Calculated properties

Bi2I4O13 (space group P212121); r2SCAN0; lattice constant a: 5.751 Å; lattice constant b: 12.330 Å; lattice constant c: 16.800 Å; vs measured: a = 5.683, b = 12.394, c = 16.849 Å (163 K, diffraction, on the paper's own axes)
fluorite-type CoSi2 (space group Fm-3m); OFR2; lattice constant a: 5.314 Å; vs measured: a = 5.37 Å (CaF2 type)
Gd5Si3 (space group P63/mcm); r2SCAN meta-GGA; lattice constant a: 8.615 Å; lattice constant c: 6.364 Å; vs measured: a = 8.513, c = 6.421 Å (diffraction)
orthorhombic EuF3; RPBE (remark: it relaxed far from the starting structure); formation energy: -3.46 eV/atom; vs measured: formation enthalpy = -1571 kJ/mol (298 K)
Be2BO4H (space group Pbca); PBE0; lattice constant a: 4.420 Å; lattice constant b: 9.829 Å; lattice constant c: 12.183 Å; vs measured: a = 4.43, b = 9.776, c = 12.194 Å (diffraction, on the paper's own axes)
Zn2Ca (space group Imma); PBE0; volume: 21.6 Å³/atom
Pb7O4(BO3)Br3 (space group C2/c); BLYP (remark: it relaxed far from the starting structure); lattice constant a: 17.614 Å; lattice constant b: 9.256 Å; lattice constant c: 22.884 Å; cell angle β: 99.04 degrees
AlB2-type MgB2; revPBE; volume: 9.8 Å³/atom; vs measured: volume = 9.68 Å³/atom (diffraction)
γ′-AlNi3; r2SCAN, Reuss's bound at 300 K; bulk modulus: 193 GPa; vs measured: bulk modulus = 170 GPa
Pt2Nd (space group Fd-3m); DFT-LDA; lattice constant a: 7.642 Å; vs measured: a = 7.694 Å (diffraction)
NaCl-type YbSe; DFT-LDA; lattice constant a: 5.650 Å; vs measured: a = 5.933 Å (B1)
CrS (space group C2/c); revPBE+D3 (remark: D3 may have made this false; in its own antiferromagnetic order); net magnetic moment: 0.00 μB/atom
NdB4 (space group P4/mbm); revTPSS; lattice constant a: 7.199 Å; lattice constant c: 4.092 Å; vs measured: a = 7.219, c = 4.102 Å (tetragonal)
Fe2Ca2O5 (space group Pnma); BEEF-vdW; computed least direct gap: 0.62 eV
rock-salt SrSe (space group Fm-3m); DFT (PBE) (remark: without LO-TO splitting); highest zone-center phonon frequency: 127 cm-1; vs measured: zone-centre TO phonon = 141 cm⁻¹
In2CdS4 (space group Fd-3m); HSE06 hybrid DFT; formation energy: -0.73 eV/atom
Ag2PdO2 (space group Immm); DFT (PBE); formation energy: -0.19 eV/atom
α-Sn (space group Fd-3m); HSE06 hybrid DFT; TO phonon at Γ: 194 cm⁻¹; LO phonon at Γ: 194 cm⁻¹; vs measured: zone-centre TO phonon = 200 cm⁻¹ (diamond, k = 0), zone-centre LO phonon = 6 THz (α, 90 K, inelastic neutron scattering)
BaMnF4 (space group Cmc21); AM05; spin moment of Mn: 4.08 μB; vs measured: ordered moment = 4.8 μB (for Mn, neutron diffraction)
tetragonal KN3; r2SCANh; volume: 16.3 Å³/atom; vs measured: volume = 16.62 Å³/atom (diffraction)
Nb2CAs MAX phase (space group P63/mmc); HSE06 hybrid DFT; bulk modulus: 230 GPa; vs measured: bulk modulus = 224 GPa (295 K, synchrotron X-ray diffraction in a diamond anvil cell to 41 GPa)
C14 Laves phase NbFe2 (space group P63/mmc); rev-vdW-DF2; spin moment of Nb: 0.10 μB; spin moment of Fe: 1.10 μB
Ti2Nd2O7 (space group P21); HSE06+D3; volume: 12.0 Å³/atom; vs measured: volume = 12.26 Å³/atom (293 K, diffraction)
Lu5Ge3 (space group P63/mcm); DFT (PBEsol); lattice constant a: 8.184 Å; lattice constant c: 6.107 Å; vs measured: a = 8.24, c = 6.17 Å (hexagonal)